Mo1 S4 Se2 Te2 W3 in P3m1 was studied in PBE0, where its theoretical width of the largest electronic gap close to EF equals 0.317 eV and its theoretical ε(lowest unoccupied) − ε(highest occupied) equals 0.317 eV.

Co3 Fe2 Ni4 Pt3 in P-1 was studied in GGA-PBEsol, where its mean atomic volume equals 11.9 Å³/atom.

A sheet of NiBi2F8 in C2/m (1 layer) was studied in HSE (remark: not the ground state), where its IP equals 9.16 eV.

Within r²SCAN, a neutral Va_Sb center (next to 4 Ga) in ordered In0.25Ga0.75Sb in Pmm2 (32-site supercell) (remark: doubtful: the cell's symmetry or starting geometry may have kept it from a lower structure) is found to have an average outward displacement of the defect's nearest neighbors of -0.516 Å and a maximum host-atom displacement of 0.808 Å.

Within r²SCAN, a Zn_Cu center in Ag1 Cu4 Ti1 in F-43m (1 out of 16) is found to have an energy of substitution of -0.31 eV.

Pt1 Rh2 Y1 in C2/m was studied in GGA-PBEsol, where its density of states N(E) averaged over approximately EF ± 0.4 eV equals 0.680 states/eV per atom.

Within GGA-PBEsol, a neutral Co_V center in Co1 Rh1 V6 in Pm-3 (32-site supercell) is found to have a density of states N(E) averaged over approximately EF ± 0.4 eV of 1.071 states/eV per atom.

Within OFR2, Al1 Mo1 N2 in P3m1 is found to have a density of states N(E) averaged over approximately EF ± 0.2 eV of 0.750 states/eV per atom and an average band velocity magnitude at EF of 2.304 10⁵ m/s.

Within HSE06+D3, a nanosheet of I6 Mg2 Sr1 in C2/m (2L) is found to have an IP of 7.18 eV.

F substituting for O (site 1 of 2) in Na5PuO6 in C2/m (1 in 18) was studied in GGA-PBEsol, where its energy of substitution equals -1.47 eV.

In experiments on Te2 W1 (6-layer polytype, Pmn21), the band gap is 0.03 eV (film, doped, 2 layers, 10 K, ARPES). Within HISS, a nanosheet of Te2 W1 in P-6m2 (2L) is found to have a theoretical energy band gap of 1.49 eV.

Within r²SCAN, a Cl_C center in C1 Mg1 Sb1 Sc2 in P2/m (1 out of 6) is found to have a length of lattice vector a of 4.388 Å, a lattice parameter b of 4.626 Å, a unit-cell edge length c of 4.624 Å, a mean distance between the dopant and its 6 nearest neighbours of 2.469 Å and a volumetric strain based on volume per atom of 3.781 %.

Al3 Ga2 In2 N7 in R3m was studied in GGA-PBEsol, where its single-crystal elastic constant C13 equals 88.49 GPa, its single-crystal elastic constant C33 equals 374.7 GPa, its single-crystal elastic constant C44 equals 70.48 GPa, its Poisson's ratio (Hill) equals 0.286 and its hardness (Vickers, empirical estimate) equals 13.01 GPa.

Within HSE, BaMgPH in P4/nmm is found to have a mean atomic volume of 22.0 Å³/atom.

Within r2SCAN+D3(BJ)-ATM, a Se_Br center (site 1 of 4) in Br4 Cs1 Tl1 in P2_12_12_1 (6.25% Se substitution) (remark: doubtful) is found to have a total magnetic moment per cell of 0.333 Bohr magnetons and a maximum spin magnetic moment on a single atom of 0.178 Bohr magnetons.

A neutral Pt vacancy (site 2 of 6) in Pt3Ag2 in P1 (30-atom cell, Pt-rich) was studied in r2SCAN+SOC (remark: doubtful: it includes the strain energy of another functional's geometry), where its formation energy E_f equals 1.25 eV.